With r2SCAN meta-GGA, we obtain for YZrMo4 (F-43m) a NN Mo–Mo separation of 2.72 angstrom, a first-neighbor distance r(Y–Mo) of 3.19 angstrom and a first-neighbor distance r(Zr–Mo) of 3.19 angstrom.

Calculations on Zr2CN (R-3m) with r2SCAN meta-GGA yield a width of the hyperbolic frequency range of 0.00 eV and an average imaginary part of the interband relative permittivity (800–2500 nm) of 2.3.

With r2SCAN meta-GGA, we obtain for InIrO4 (#13) an average Bader volume of In of 11.6 Å³, an average Bader volume of Ir of 11.6 Å³ and an average Bader volume of O of 11.9 Å³.

Calculations on KOs2O6 (Fd-3m) with r2SCAN meta-GGA yield a computed electronic band gap of 0.0 eV. When it is measured, the band gap is 0 eV (a metal, no gap).